First-principles data

InGaSe2 (P3m1), sheet, 3 layers
functional: vdW-DF-cx
cleaving energy: 0.3 J/m2

Ga4AlPSb4 (R3m), (11-20) surface, 8.5 Å film
functional: HSE
theoretical band gap: 1.3 eV

NbW4S5Se5, sheet
functional: r²SCAN+SOC
remark: doubtful
vacuum work function: 5.6 eV

tetragonal MnGaGe (P4/nmm), Pt replacing Ga, 1 in 8
functional: GGA-PBEsol
density of states within about 0.4 eV of the Fermi energy: 0.525 states/eV per atom
spin polarization near the Fermi level: -24.05 %
total spin magnetic moment of the cell: 15.01 Bohr magnetons
maximum local spin moment: 2.005 Bohr magnetons

orthorhombic Nb$_{5}$Ru$_{6}$Pd (Immm)
functional: r²SCAN+SOC
remark: doubtful: it includes the strain energy of another functional's geometry
enthalpy of formation: -0.3 eV atom⁻¹

orthorhombic Pd$_{2}$Al(001) surface (Pnma), 15.6 Å film
functional: GGA-PBEsol
vacuum work function: 4.6 eV

trigonal ZrMo$_{2}$SiC$_{4}$(11$\bar{2}$0) surface (P3m1), 3.4 Å film
functional: HISS+SOC
remark: doubtful
theoretical E$_{g}$ (direct): 0.405 eV

cubic Ti$_{2}$C, As replacing Ti, 1 in 32
functional: PBEsol+DMFT
largest paramagnetic-state d-shell local moment at long times: 0.101 Bohr magnetons
largest instantaneous d-shell magnetic moment: 1.575 Bohr magnetons

orthorhombic PtPd$_{14}$Bi (Amm2), neutral vacant Pd site (site 2 of 7), 32-atom cell, from the pure elements
functional: GGA-PBEsol
defect formation enthalpy ΔH$_{f}$: 1.2 eV

monoclinic Cu$_{3}$Au$_{2}$Sn (C2)
functional: r²SCAN
remark: doubtful: two programs disagree under PBEsol
a: 8.923 Å

tetragonal Ti$_{3}$RuCu$_{2}$ (P4/mmm), neutral vacant Ti site (next to 4 Cu and 4 Ru), 24-atom cell
functional: N12
density of states within about 0.4 eV of the Fermi energy: 1.043 states/eV per atom
spin polarization near the Fermi level: -0.19 %
maximum local spin moment: 0.613 Bohr magnetons

chalcopyrite AgAlTe$_{2}$, Ru replacing Ag, 1 in 8
functional: r²SCAN+rVV10
ΔE$_{sub}$: 2.2 eV

tetragonal Sr$_{7}$Bi$_{3}$O$_{2}$ (I4/mmm)
functional: HSE
remark: doubtful
density of states within about 0.4 eV of the Fermi energy: 0.375 states/eV per atom

orthorhombic HgZnSe$_{2}$(100) surface (Pna2$_{1}$), 14.3 Å film
functional: r²SCAN
γ$_{surf}$: 0.3 J/m2

monoclinic BaTiO$_{3}$ (Pm)
functional: r²SCAN
a: 3.981 Å
b-axis lattice constant: 3.981 Å
c-axis lattice parameter: 4.085 Å

hexagonal TaNbCAs (P6$_{3}$mc)
functional: HSE12
density of states within about 0.4 eV of the Fermi energy: 0.246 states/eV per atom

monoclinic SnGe$_{5}$(010) surface (P2$_{1}$/m), 6.2 Å film, hydrogen-capped
functional: HSE
remark: doubtful: it includes the strain energy of another functional's geometry
surface energy referenced to the bulk and molecular H$_{2}$: 0.290 J/m2

Ti3TaW4 (Cmm2)
functional: GGA-PBEsol
density of states within about 0.2 eV of the Fermi energy: 1.173 states/eV per atom
G$_{VRH}$: 72.37 GPa
Hill-averaged Young's modulus: 195.3 GPa
Poisson's ratio (Hill): 0.350
polycrystalline longitudinal sound velocity: 4.763 km/s
transverse sound velocity v$_{t}$ of the polycrystalline aggregate: 2.290 km/s

orthorhombic AgNCO (Cmcm), Sc replacing Ag, 12.5% Sc
functional: rVV10
remark: doubtful: the cell isn't fully relaxed
theoretical width of the largest electronic gap close to E$_{F}$: 0.989 eV
theoretical electronic gap between occupied and empty levels: 0.681 eV
experiment: undoped AgNCO (Cmcm): optical gap = 4.0 eV (optical)

Ga3NAsSb (Imm2), (100) surface, 7.5 Å film
functional: HSE
remark: doubtful: it includes the strain energy of another functional's geometry
γ$_{surf}$: 0.3 J/m2

orthorhombic TiTaMo$_{2}$ (Cmcm)
functional: TM
theoretical band gap: 0.0 eV

NbWMo4 (Cmm2), (100) surface, 6.3 Å film
functional: GGA-PBEsol
density of states within about 0.2 eV of the Fermi energy: 1.056 states/eV per atom

hexagonal Sr$_{2}$Pt$_{3}$Zn$_{6}$(10$\bar{1}$0) surface (P$\bar{6}$2m), 20.0 Å film
functional: r²SCAN+SOC
vacuum work function: 3.3 eV

zincblende HgSe (F$\bar{4}$3m), Zn replacing Hg, 1 in 16
functional: GGA-PBEsol
ΔE$_{sub}$: -0.8 eV